Simulation summary

crystal & space group & system & method & remark & calculated band gap [eV] & experiment \\
\hline
rocksalt lead monotelluride (001) surface & - & 12.9 Å slab & HSE06 & doubtful: the k-points may have missed a band edge, or a crossing of bands & 1.62 & bulk PbTe (Fm-3m): band gap 0.31 eV (direct) \\
3C-carborundum (110) surface & - & H-terminated 4.6 Å slab & PBE0@PBE & - & 4.40 & bulk SiC (3C, F-43m): band gap 2.36 eV (298 K) \\
orthorhombic germanium(II) sulfide & Pnma & two-dimensional (2D) nanosheet, 4L & rev-vdW-DF2 & - & 1.28 & GeS (Pnma): band gap 1.6 eV (nanostructure, 60 layers, absorption edge) \\
YPS (Y$_2$Si$_2$O$_7$) & - & (110)-oriented film, thickness ~11 Å, Se replacing the outermost O atoms & HSE06@PBE & - & 5.03 & - \\